{"formula": "CaOF", "sg": "#12", "xc": "r2SCAN meta-GGA", "lowest zone-center optical phonon frequency (negative if imaginary) [1/cm]": 146.8, "orientation-averaged phonon thermal conductivity at 300 K [W/mK]": 10.56, "isotopically pure lattice thermal conductivity κ_pure at 300 K, averaged over x, y and z [W/mK]": 10.64}
{"formula": "Mg2La2Li2Si3Ge", "sg": "#5", "xc": "DFT (PBEsol)", "lowest zone-center optical phonon frequency (negative if imaginary) [1/cm]": 87.43}
{"formula": "TiRuAl2", "sg": "#216", "case": "at 8 GPa", "xc": "HSE06 hybrid DFT", "calculated smallest valence-to-conduction band gap at the same k-point [eV]": 0.994}
{"formula": "Sc2TiInO", "sg": "#123", "xc": "WC", "magnetic moment [μB/atom]": 0.10}
{"formula": "LaYAg2", "sg": "P4/mmm", "xc": "DFT (PBEsol)", "lowest zone-center optical phonon frequency (negative if imaginary) [1/cm]": 70.17}
{"formula": "MgCuAl", "sg": "I4mm", "xc": "PET-MAD-S 1.6 (machine-learned potential)", "compression modulus [GPa]": 74}
{"formula": "RbCdIrBr6", "sg": "#149", "xc": "DFT-LDA", "volume [Å³/atom]": 31.9}
{"formula": "Y2AgSn", "sg": "#225", "xc": "DFT (PBEsol)", "volume [Å³/atom]": 24.2}
{"formula": "Sn4SSeTe2", "sg": "#160", "xc": "revPBE0", "volume [Å³/atom]": 30.4}
{"formula": "Mg5S2Te3", "sg": "#119", "xc": "r²SCAN+D3(BJ)", "volume [Å³/atom]": 28.2}
{"formula": "Na2ClBr", "sg": "P-4m2", "xc": "r2SCAN meta-GGA", "highest Γ-point phonon frequency of the simulation cell [1/cm]": 204.8}
{"formula": "Ta3Mo3Al2C4", "sg": "#156", "xc": "r2SCAN meta-GGA", "volume [Å³/atom]": 12.9}
{"formula": "K2NaBi", "sg": "P63/mmc", "case": "-1% biaxial strain in the (0001) plane", "xc": "r²SCANh", "calculated smallest valence-to-conduction band gap at the same k-point [eV]": 0.694}
{"formula": "corundum-type indium(III) sulfide", "xc": "r2SCAN meta-GGA", "ΔE relative to C2/m [meV atom⁻¹]": -10.78}
{"formula": "Mg4Mn4Si3Ge", "sg": "#107", "case": "+1.5% uniaxial strain along [110]", "xc": "HSE06 hybrid DFT", "remark": "not the ground state", "mean density of states in a window of roughly ±0.4 eV centred on E_F [states/eV per atom]": 0.283, "spin polarization P close to the Fermi level [%]": -17.21, "largest local magnetic moment (spin contribution) [μB]": 4.174}
{"formula": "Rb2ThSnS4", "sg": "#10", "xc": "vdW-DF-cx", "average electron effective mass [m_0]": 0.86}
{"formula": "InGaPSb", "sg": "#156", "case": "+6.75% shear strain between [0001] and [1-100]", "xc": "DFT (PBEsol)", "remark": "doubtful: the gap is so narrow that the bands may be crossed or inverted", "calculated smallest valence-to-conduction band gap at the same k-point [eV]": 0.019}
{"formula": "ZrTiS6", "sg": "#6", "xc": "rVV10", "volume [Å³/atom]": 20.3}
{"formula": "Pt3Si2", "sg": "#164", "case": "on the lattice of Ir3Si2", "xc": "SCAN", "mean density of states in a window of roughly ±0.2 eV centred on E_F [states/eV per atom]": 0.547}
{"formula": "Hf4AgZn", "sg": "P4/mmm", "xc": "r2SCAN meta-GGA", "volumetric mass density [g/cc]": 12.29, "avg. NN distance r_NN [angstrom]": 2.945, "lattice parameter along the a axis [angstrom]": 3.220, "length of lattice vector c [angstrom]": 11.56, "average nearest-neighbor distance at the 12-coordinate Hf site [angstrom]": 3.076}
{"formula": "Ga2SiS", "sg": "#122", "xc": "mBJ", "remark": "doubtful", "hole effective mass (harmonic mean over directions) [m_0]": 0.615}
{"formula": "MoTa3Nb2C3", "sg": "#156", "xc": "WC", "remark": "doubtful", "mean density of states in a window of roughly ±0.2 eV centred on E_F [states/eV per atom]": 0.357}
{"formula": "VCo3Te4", "sg": "#215", "xc": "PET-OMat-S (machine-learned potential)", "lowest zone-center optical phonon frequency (negative if imaginary) [1/cm]": 42.99}
{"formula": "In4Se3S", "sg": "#160", "case": "+1% uniaxial strain along [11-20]", "xc": "HSE06+D3(BJ)", "remark": "without LO-TO splitting", "highest-frequency Γ mode without LO–TO splitting [1/cm]": 275}
{"formula": "AgBiOSe", "sg": "#129", "case": "+3% biaxial strain in the (110) plane", "xc": "MN12-SX", "calculated bandgap energy [eV]": 1.14, "experimental value": "unstrained AgBiOSe (P4/nmm): band gap 0.96 eV (powder, optical characterization)"}
{"formula": "HfTaSi2O7", "sg": "#5", "xc": "PBEsol+SOC", "mean density of states in a window of roughly ±0.4 eV centred on E_F [states/eV per atom]": 0.258}
{"formula": "GdTeF", "sg": "#129", "xc": "r2SCAN meta-GGA", "elastic stiffness constant C33 [GPa]": 76.36, "elastic stiffness constant C44 [GPa]": 45.55, "largest local magnetic moment (spin contribution) [μB]": 6.980, "Poisson's ratio from the Hill-averaged bulk and shear moduli": 0.279, "polycrystalline longitudinal elastic wave velocity v_l [km s⁻¹]": 3.947, "shear sound speed (polycrystalline) [km s⁻¹]": 2.184}
{"formula": "CaLuTeSe", "sg": "#160", "xc": "DFT (PBEsol)", "elastic stiffness constant C13 [GPa]": 45.62, "elastic stiffness constant C33 [GPa]": 94.08, "elastic stiffness constant C44 [GPa]": 52.42, "ħω_p (directional average) [eV]": 4.042, "unscreened plasma energy in the basal plane [eV]": 4.389, "Drude ħω_p (c-axis component) [eV]": 3.238}
{"formula": "Sr4MgZnAl2In4", "sg": "#1", "xc": "HSE06 hybrid DFT", "calculated bandgap energy [eV]": 0.00}
{"formula": "Co6In2CN", "sg": "#225", "xc": "PBEsol+SOC", "mean density of states in a window of roughly ±0.4 eV centred on E_F [states/eV per atom]": 0.900, "largest local magnetic moment (spin contribution) [μB]": 0.777, "largest single-atom μ_orb (magnitude) [μB]": 0.041}
{"formula": "RbCsCd2As2", "sg": "#164", "xc": "DFT (PBEsol)", "remark": "without LO-TO splitting", "highest-frequency Γ mode without LO–TO splitting [1/cm]": 189}
{"formula": "Fr2RbH3", "sg": "#139", "xc": "r2SCAN meta-GGA", "lattice parameter along the a axis [angstrom]": 4.502, "length of lattice vector c [angstrom]": 19.00, "volumetric mass density [g/cc]": 4.608, "avg. NN distance r_NN [angstrom]": 3.081, "shortest Rb–X distance (X in the first shell) [angstrom]": 2.991, "longest Rb bond length in the first coordination shell [angstrom]": 3.184}